With GGA-PBEsol, we obtain for Ti5C3P2 (No. 166) a volume of 12 Å³ per atom.
Calculations on CsNaVF2Br4 (No. 119) with r²SCAN yield a volume of 29 Å³ per atom.
Calculations on Ga2B2NAs3 (No. 38) with HSE06 yield a volume of 15 Å³ per atom.
Calculations on MgZnSc4Se8 (No. 216) with r²SCAN yield a volume of 24 Å³ per atom.
Calculations on Mg4ZnTe5 (R3m) with vdW-DF2 yield a volume of 36 Å³ per atom.
With rVV10, we obtain for TaW2S2Se4 (P3m1) a volume of 21 Å³ per atom.
Calculations on Cs4IrS4 (No. 12) (+1.5% [100] uniaxial strain) with GGA-PBEsol (remark: not the ground state) yield a volume of 34 Å³ per atom.
Calculations on ScCuAl4Ge2 (No. 166) with r²SCAN yield a volume of 18 Å³ per atom.
Calculations on NbV2Sn (No. 40) with GGA-PBEsol yield a volume of 16 Å³ per atom.
With r2SCAN+D3(BJ), we obtain for C14H8S2 (No. 14) (under 8 GPa) a volume of 8 Å³ per atom.
Calculations on AlPO2Se2 (No. 1) with GGA-PBEsol yield a volume of 21 Å³ per atom.
Experimentally, Nb2O5 (C2/c) has a volume of 11.91 Å³/atom (diffraction). With WC, we obtain for B-Nb2O5 (C2/c) a volume of 12 Å³ per atom.